DFT results

- BaSmCuS3 in Cmcm: DFT-HSE06 (remark: 4f levels left out) calculated bandgap energy 2.10 eV
- CaLa2SnO6 in P21/c: DFT-r2SCAN enthalpy of formation -3.12 eV per atom
- NbOF3 in Cm: r2SCAN+rVV10 frequency of the lowest-lying optical mode 80 cm⁻¹, total hyperbolic bandwidth 681 cm⁻¹
- K2O in Fm-3m: HSE06+D3 magnetic moment 0.00 μ_B/atom
- Al in P-3m1: DFT-r2SCAN volume 16.1 A^3/atom; vs observed: Al (Fm-3m): volume = 16.41 Å³/atom (diffraction)
- λ-Ta2O5 in Pbam, temperature: 300: Boltzmann equation in PET-MAD, on a structure that the potential relaxed and DFT didn't relative coherence contribution to the lattice thermal conductivity at 300 K (BTE, machine-learned potential) 9 %, proportion of heat-carrying phonon scattering due to 4-phonon interactions at 300 K (Peierls-Boltzmann equation, machine-learning force field) 9 %, mean free path above which phonons carry half of the heat at 300 K (Boltzmann transport, machine-learned potential) 13.9 nm
- Be2ThB2O7 in Pmn21: DFT-r2SCAN enthalpy of formation -3.09 eV per atom
- chalcopyrite AgGaSe2 in I-42d: DFT-r2SCAN enthalpy of formation -0.54 eV per atom; vs observed: formation enthalpy = -239.4 kJ/mol (298 K, EMF)
- Ag2MnZrS4 in Pm: r2SCAN+rVV10 calculated bandgap energy 0.34 eV
- ScGa2AsO6 in P-3: r2SCAN+D4 enthalpy of formation -2.31 eV per atom
- L12 PdPt3: DFT-r2SCAN magnetic moment 0.30 μ_B/atom
- Ti2TlC MAX phase: DFT-r2SCAN phonon-limited electrical resistivity at 300 K in the lowest-resistivity direction 8.95 micro-ohm cm, ratio of the resistivity along the least conductive direction to that along the most conductive 5.23, ρ_ph(77 K) from Ziman's formula with r2SCAN 1.22 micro-ohm cm, temperature coefficient of the phonon-limited resistivity at 300 K in r2SCAN 0.422 % per K, Drude momentum relaxation time at T = 300 K calculated with r²SCAN 31.2 fs, r2SCAN plasma frequency 3.58 eV
- LiAgF4 in I4/mcm: DFT-HSE06 calculated min. direct gap 3.22 eV
- Au3Tl3As2 in R-3m: r2SCAN+rVV10 density 11.18 g/cc, signed distance to the hull of all other phases (positive above) 45 meV/atom, cohesive energy 3.10 eV per atom, electronic DOS g(E_F) 0.06 per eV per atom
- Li2MgHfO4 in Imm2: at 0 K, r2SCAN largest clamped electro-optic coefficient 5.29 pm/V, maximum clamped electro-optic figure of merit n³r 36.8 pm/V, maximum clamped n³r/ε (ε along the applied field) 1.33 pm/V
- 3R-AgInO2, temperature: 300: PET-MAD, anharmonic (SCPH), static frequency at 300 K, on a structure that the potential relaxed and DFT didn't static-limit frequency of the softest q = 0 optical phonon at 300 K from SCPH with a machine-learned force field 72 cm⁻¹
- InI2Cl in I4/mmm: r2SCAN+rVV10 enthalpy of formation -0.73 eV per atom
- Ba4PtS3 in Pm-3m: DFT-r2SCAN static relative permittivity 14.6
- BiScBr6 in R-3: r2SCAN+rVV10 electron density-of-states effective mass 1.70 m0, electron effective mass in the lightest direction 0.56 m0, effective electron mass m_n* in the direction of largest mass 0.89 m0, energy of the next band above the CBM at the same k-point, relative to the CBM 0.37 eV, valence-band DOS effective mass 6.13 m0, lowest hole effective mass in any crystal direction 1.52 m0
- AuCrO2 in P63/mmc: r2SCAN+U+rVV10 calculated min. direct gap 2.08 eV
- Cs2Se3S2 in Cmc21: DFT-HSE06 calculated min. direct gap 2.06 eV
- cubic Sc2O3 in Ia-3: r2SCAN+rVV10 density 3.88 g/cc, signed distance to the hull of all other phases (positive above) -886 meV/atom, cohesive energy 7.31 eV per atom; vs observed: density = 3.89 g/cm³ (D5_3), cohesive energy = 7.07 eV per atom (heats of formation)
- Ca(SCN)2 in C2/c: r2SCAN, of the electrons alone, at long wavelengths refractive index (RI) 1.873, birefringence Δn 0.338
- LiAgGe2Te3 in R3m: DFT-HSE06 calculated min. direct gap 1.37 eV